1. ordered MoS₁.₇₅Se₀.₂₅ (Cm), -1.6% biaxial strain in the (100) plane: r2SCAN+D3(BJ) volume 17.7 Å3/atom
2. ZrPtS₄ (P2/m), -4.5% uniaxial strain along [010]: DFT-PBEsol (remark: doubtful) directional harmonic mean hole mass ⟨1/mh*⟩⁻¹ 0.564 m₀
3. Sn₄PbS₃Te₂ (R3m): DFT (r2SCAN) volume 28.3 Å3/atom
4. In₂FBr (P4/mmm): DFT (LDA) volume 27.2 Å3/atom
5. Ti₂NbWCo₈ (Pmm2): SevenNet-l3i5 (machine-learned potential) formation energy from the elements -0.26 eV/atom
6. ZrWTi₂O₈ (Pmmm): DFT (LDA) (remark: doubtful: it includes the strain energy of another functional's geometry) formation energy from the elements -3.14 eV/atom
7. σ-nickel pyrophosphate (P2₁/c), -1% biaxial strain in the (001) plane: PET-OMat-S (machine-learned potential) (remark: not the ground state) volume 10.6 Å3/atom [lab value: unstrained Ni2P2O7 (P21/c): volume 10.71 Å³/atom (diffraction)]
8. Li4TeO5 (P-1), -4.5% biaxial strain in the (010) plane, other dimensions held: DFT-PBEsol calculated minimum direct energy gap 3.364 eV
9. Ga6SbAs5 (P3m1), +1.5% biaxial strain in the (11-20) plane: WC calculated band gap Eg 0.00 eV
10. WMoS₂Te₂ (P6̄m2), +1.6% biaxial strain in the (10-10) plane, other dimensions held: DFT (LDA) E_strained − E_unstrained 3.533 meV/atom, avg. in-plane stress (+ = tension) 1.948 GPa
11. octalithium stannate (Li₈SnO₆) (R3̄), -1% biaxial strain in the (10-10) plane: DFT-PBEsol E_strained − E_unstrained 1.385 meV/atom, avg. in-plane stress (+ = tension) -2.073 GPa
12. VCr₃N₄ (Pmmm): PBE+rVV10L (remark: not the ground state; doubtful: it includes the strain energy of another functional's geometry) formation energy from the elements -0.63 eV/atom
13. B2 ruthenium aluminide (Pm3̄m), -1% uniaxial strain along [111]: DFT-PBE unit cell dimension a 2.998 Å, ρ 7.893 g/cm³, mean nearest-neighbor separation 2.575 Å, shortest center-to-vertex distance in the Ru coordination polyhedron 2.575 Å, longest center-to-vertex distance in the Ru coordination polyhedron 2.603 Å, ⟨ε⊥⟩ 0.245 % [lab value: unstrained RuAl (Pm-3m): a = 2.992 Å (quoted from Fleischer et al.); unstrained RuAl (B2, Pm-3m): density 7.95 g/cm³]
14. VZn₂Al (P4/mmm), -1% biaxial strain in the (100) plane: DFT (LDA) mean density of states in a window of roughly ±0.2 eV centred on EF 0.312 states/eV per atom, avg. Fermi velocity vF 4.631 10⁵ m/s, E_strained − E_unstrained 2.289 meV/atom, avg. in-plane stress (+ = tension) -2.945 GPa
15. ordered PbS₀.₅Se₀.₅ (P4/mmm), +1% uniaxial strain along [001]: DFT-PBEsol ⟨ε⊥⟩ -0.091 %
16. InGaAlSb₃ (Cc): PET-OMat-S (machine-learned potential) formation energy from the elements -0.13 eV/atom